DFT results

Crystal & Symmetry & System & Method & Volume per atom [A^3/atom] & lab value \\
\hline
monoclinic NbMoRu$_{2}$Co$_{2}$ & Cm, #8 & ε$_{biax}$ = -1% in the (001) plane & PBEsol & 13.0 & - \\
HgSnAs2 & Pmn21 & - & SevenNet-0 (machine-learned potential) & 30.3 & - \\
tetragonal LaOs$_{2}$Cd$_{2}$C & P4/mmm, #123 & - & r²SCAN+SOC & 18.0 & - \\
orthorhombic Ag$_{2}$AuCu$_{5}$ & Amm2, #38 & - & PET-OMat-S (machine-learned potential) & 14.1 & - \\
tetragonal YCoIn$_{5}$ & P4/mmm, #123 & +0.8% [001] uniaxial strain & PBEsol & 21.4 & - \\
monoclinic Y$_{2}$Ag$_{2}$In$_{3}$ & C2/m, #12 & - & r²SCAN+rVV10 & 23.1 & - \\
monoclinic Ni$_{4}$Sn$_{3}$Bi & Cm, #8 & - & SG4 & 17.2 & - \\
C10H4Br4N2 & Cc & at 2 GPa & r²SCAN+D3(BJ)-ATM & 13.5 & C10H4Br4N2 (Cc) at ambient pressure: volume = 15.21 Å³/atom (110 K, diffraction) \\
rhombohedral ordered Cd$_{0.5}$Hg$_{0.5}$S & R3m, #160 & ε$_{biax}$ = +0.75% in the (10-10) plane & mBEEF & 26.2 & - \\
orthorhombic KAgO$_{2}$ & Pmmm, #47 & ε$_{biax}$ = -3% in the (001) plane & HSE06 & 15.4 & - \\
hexagonal GeSSe & P6$_{3}$mc, #186 & - & rev-vdW-DF2 & 21.1 & - \\
hexagonal YbPd$_{3}$B$_{2}$ & P6/mmm, #191 & - & r2SCAN & 13.6 & - \\
tetragonal VCr$_{7}$ & I4/mmm, #139 & 6 GPa & r2SCAN & 11.3 & - \\
hexagonal TiZr$_{8}$ & P6/mmm, #191 & - & r2SCAN & 22.4 & - \\
tetragonal BaSr$_{2}$Ca$_{3}$ & P4/mmm, #123 & ε$_{biax}$ = +1% in the (100) plane & r²SCAN+D3(BJ) & 49.9 & - \\
cubic IrAg$_{7}$ & Fm-3m, #225 & 6 GPa & CHGNet 0.3.0 (machine-learned potential) & 16.6 & - \\
monoclinic CaCu$_{2}$SiSe$_{3}$Te & Cm, #8 & Cm ordering, 44% unlike pairs & PBEsol & 23.5 & - \\
hexagonal CeZnGe & P6$_{3}$/mmc, #194 & - & optB86b-vdW & 21.4 & - \\
rhombohedral CuSiBiS & R3m, #160 & - & r2SCAN & 23.2 & - \\
orthorhombic Sr$_{2}$Cu$_{3}$O$_{5}$ & Cmmm, #65 & +1.6% [100] uniaxial strain & SevenNet-0 (machine-learned potential) & 13.6 & - \\
tetragonal Sr$_{3}$Hf$_{2}$Se$_{7}$ & I4/mmm, #139 & - & HSE06 & 28.5 & - \\
tetragonal Ti$_{3}$Pt$_{4}$ & I4/mmm, #139 & - & PBEsol & 15.6 & - \\
tetragonal Zr$_{4}$Ti$_{4}$Ag$_{3}$Hg & I4mm, #107 & - & HSE06 & 19.4 & - \\
monoclinic MnTaSe$_{3}$ & P2$_{1}$/m, #11 & - & rVV10 & 21.3 & - \\
orthorhombic ordered In$_{0.75}$Ga$_{0.25}$Te & Pmmm, #47 & -1.6% [010] uniaxial strain & PET-OMAD-S (machine-learned potential) & 27.8 & - \\
C4H9NO4Te & Pc & - & r²SCAN+D3(BJ) & 10.3 & - \\
cubic PSN & - & - & PBEsol & 13.2 & - \\
tetragonal Mg$_{2}$Nb$_{2}$Sc & I4/mmm, #139 & - & optPBE-vdW & 20.1 & - \\
LiIBr₂ & R3̄m & - & r2SCAN & 31.5 & - \\
cubic ordered W$_{0.5}$Mo$_{0.5}$ & Fd-3m, #227 & - & rev-vdW-DF2 & 15.9 & - \\
trigonal PbMnWO$_{6}$ & P312, #149 & - & PBEsol & 13.2 & - \\
triclinic AuSe$_{2}$Br$_{6}$ & P-1, #2 & 2 GPa & rev-vdW-DF2 & 27.5 & - \\